Formula, Symmetry, Case, Method, Remark, Result, lab value
wolframite-type MgWO4, P2/c, "-1.5% uniaxial strain along [010], other dimensions held", RS-DDH, -, theoretical E_gap 5.51 eV, "unstrained MgWO4 (wolframite, monoclinic, P2/c): band gap 4.06 eV"
Sn3TiO8, Immm, -, r2SCAN, -, volume 11.7 Å3/atom, -
TaRbP2O8, C2/m, "ε_[001] = +1.5%, uniaxial", DD-RSH-CAM, -, theoretical Eg (direct) 7.440 eV, -
FeMn5, Cm, -, r2SCAN, -, volume 10.3 Å3/atom, -
VInBaF6, P3m1, magnetic configuration: parallel, LDA, -, volume 13.8 Å3/atom, -
WMoIn2N6, R3, -, r²SCAN+rVV10, -, conduction-band effective mass 0.91 m₀, -
NiPt6Co2Fe3, Amm2, pressurized to 3 GPa, PBEsol, -, magnetic moment 1.27 μ_B/atom, -
Al3Ga3As2Sb4, P3m1, biaxially strained by -2.4% in the (10-10) plane, PET-OMat-S+D3(BJ) (machine-learned potential), -, volume 26.2 Å3/atom, -
HfZrMoSe6, R3, -, r²SCAN+D3(BJ), -, density of states within about 0.2 eV of the Fermi energy 0.342 states/eV per atom; spin polarisation of the electronic states near the Fermi level 92.36 %; maximum local spin moment 1.781 Bohr magnetons, -
NbCs2Br6, C2/m, using the Tl2NbBr6 cell parameters, PBEsol+DMFT, -, largest long-lived d-shell local moment in the paramagnetic state 0.927 Bohr magnetons; largest instantaneous d-shell moment m_inst 1.679 Bohr magnetons, -
SrBi2O4, C2/m, -3% biaxial strain in the (100) plane, HSE06+D3, -, theoretical Eg (direct) 4.053 eV; E_strain 10.43 meV/atom; average in-plane stress (tensile positive) -2.609 GPa, -
YTeF, P6_3/mmc, -, GLLB-SC, -, theoretical Eg (direct) 2.018 eV, -
AlCdPS, R3m, -, HSE06, -, mass density 3.732 g/cm^3; average nearest-neighbor distance 2.371 angstrom; lattice parameter a 3.962 angstrom; c 19.88 angstrom; avg. NN distance at the Al site (4 neighbors) 2.366 angstrom, -
Co3Ru2Si10, R-3m, pressurized to 7.5 GPa, r2SCAN, -, density of states within about 0.4 eV of the Fermi energy 0.350 states/eV per atom, -
MgCu2O3, Pmmn, -, PBEsol+DMFT, -, largest long-lived d-shell local moment in the paramagnetic state 0.855 Bohr magnetons; largest instantaneous d-shell moment m_inst 0.937 Bohr magnetons, -
PbHg3Te4, Amm2, Imm2 order, HSE06, doubtful: it includes the strain energy of another functional's geometry, enthalpy of formation -0.22 eV/atom, -
Ag2Nb, Immm, -, PBEsol, -, volume 16.7 Å3/atom, -
Sn3Pb4S7, Imm2, -, HSE12, doubtful, hole effective mass mh* harmonically averaged over directions 0.100 m₀, -
HgLi2GeS3Se, P1, P1 atomic arrangement with 50% mixed pairs, HSE06, -, energy difference ΔE with respect to the Cm ordered configuration 9.133 meV/atom, -
ordered Mg0.5Zn0.5O, Pmmn, -, r2SCAN, -, theoretical Eg (direct) 3.644 eV, "Mg0.5Zn0.5O (alloy, P63mc): band gap 4.5 eV (film)"
trigonal Se, P3121, +1.5% shear strain between [11-20] and [0001], SCAN+rVV10, doubtful: it relaxed to a cell whose proportions differ from the given one's by over 8%, conduction-band effective mass 0.21 m₀, -
C6H10S6, C2, pressurized to 6 GPa, HSE06+D3(BJ), -, theoretical E_gap 2.28 eV, -
ZnPbSTe, I-4m2, -, r2SCAN, doubtful: the gap is so narrow that the bands may be crossed or inverted, theoretical Eg (direct) 1.153 eV, -
CF5NS2, P-1, -, sX-LDA, -, theoretical E_gap 4.40 eV, -